DFT results

DFT (PBEsol) gives CaVAsO6 [Cm] (+0.5% biaxial strain in the (001) plane) (remark: doubtful) an effective mass of electrons of 4.56 m_e.
B3LYP gives Ti2Pt2GeSi [P-4m2] (+0.75% biaxial strain in the (001) plane) a calculated direct gap Eg,dir of 2.064 eV.
DFT (PBEsol) gives PdAs2 [C2/c] (on the lattice of PdP2) a calculated electronic band gap of 0.35 eV.
SCAN predicts that rhombohedral magnesium silicon nitride [R3m, #160] (+3% biaxial strain in (0001), no Poisson relaxation) has a calculated direct gap Eg,dir of 1.710 eV. Measurements on MgSiN2 (Pna21) find a smallest direct gap of 6.35 eV (film, optical transmittance).
MACE-MPA-0 (machine-learned potential) gives rhombohedral scandium bismuth aluminum oxide (Sc2BiAlO6) [R3, #146] a volume of 11.9 Å³ per atom.
DFT (PBEsol) predicts that Cr2Au [I4/mmm] (on the lattice of Cr2Tl) has a mean density of states in a window of roughly ±0.2 eV centred on EF of 1.324 states/eV per atom and an avg. Fermi velocity vF of 2.561 10⁵ m/s.
HSE06@PBE predicts that alpha-anhydrous magnesium chloride (at p = 1 GPa) has a calculated electronic band gap of 6.98 eV. Experimentally, MgCl2 (R-3m) at ambient pressure has a band gap of 9.2 eV.
DFT (PBEsol) gives NbWCr2N2 [P4/nmm] (+1.5% biaxial strain in the (100) plane) a mean density of states in a window of roughly ±0.4 eV centred on EF of 0.446 states/eV per atom, a strain energy of 8.338 meV/atom and a mean in-plane normal stress in the tension-positive convention of 7.951 GPa.
SevenNet-l3i5 (machine-learned potential) predicts that hexagonal AlBaPO3F2 [P-62c, #190] (remark: doubtful: it relaxed to a cell whose proportions differ from the given one's by over 8%; without LO-TO splitting) has a highest optical phonon frequency at Γ of 789 1/cm.
DFT (PBEsol) gives rhombohedral ordered GaP0.8As0.2 [R3m, #160] a volume of 21.0 Å³ per atom.
HSE06 hybrid DFT predicts that orthorhombic Al3BSb2As2 [Pmm2, #25] has a calculated electronic band gap of 0.53 eV.
PBE+U gives rhombohedral lead aluminum vanadium oxide (Pb4AlV3O13) [R3m, #160] a largest on-site spin moment of 0.000 Bohr magnetons.
PBE0 gives rhombohedral scandium bismuth manganese oxide (ScBiMn2O6) [R3, #146] (ε = +3.6% along [0001], all other strain components zero) a net spin moment of 0.80 μB per atom.
DFT (PBEsol) gives hexagonal intermetallic YGa2 [P6/mmm, #191] (ε = +3% along [0001], all other strain components zero) (remark: without LO-TO splitting) a highest optical phonon frequency at Γ of 274 1/cm.
PBE+U gives monoclinic rubidium palladium nickel oxide (Rb2PdNi3O6) [C2/m, #12] a net spin moment of 0.17 μB per atom.
DFT (PBEsol) gives monoclinic sodium chromium oxide [C2/m, #12] (biaxial ε∥ = -3%, (001) plane) a volume of 9.6 Å³ per atom.
MACE-MPA-0 (machine-learned potential) predicts that Zn2SiGeP4 [Pc] has a Hill shear modulus of 39.88 GPa, a polycrystalline Young's modulus (Hill) of 102.8 GPa, a Poisson's ratio νH in the Hill approximation of 0.288, a speed of sound (longitudinal, polycrystalline) of 6.053 km s⁻¹, a vt (polycrystal) of 3.300 km s⁻¹ and a Debye temperature from elastic constants of 402.8 K.
DFT (PBE) gives monoclinic intermetallic PtPdAu2 [P2/m, #10] a volume of 16.6 Å³ per atom.
GFN1-xTB (tight binding) predicts that β-trisilicon tetranitride (ε = +3.6% along [1-100], all other strain components zero) has an effective mass of electrons of 1.28 m_e. When Si3N4 (amorphous) is measured, the electron mass is 0.5 m_e (film, approximate value).
GW (G0W0 from PBE) predicts that ZnTe [F-43m] has a calculated electronic band gap of 2.30 eV. Experiment gives it a band gap of 2.28 eV (cubic, 300 K, direct).
MACE-MPA-0 (machine-learned potential) predicts that La5Sn3 [P63/mcm] (+1% biaxial strain in the (10-10) plane) has a volume of 34.2 Å³ per atom.
CHGNet 0.3.0 (machine-learned potential) gives cubic Sr3PBi [Pm-3m, #221] a bulk modulus of 28 GPa.
HSE03 predicts that monoclinic bismuth niobium chloride (BiNbCl8) [C2/m, #12] has a calculated electronic band gap of 0.92 eV.
r2SCAN meta-GGA gives orthorhombic lead zirconium titanium oxide (Pb3Zr2TiO9) [Amm2, #38] (at p = 6 GPa) an effective mass of electrons of 1.81 m_e.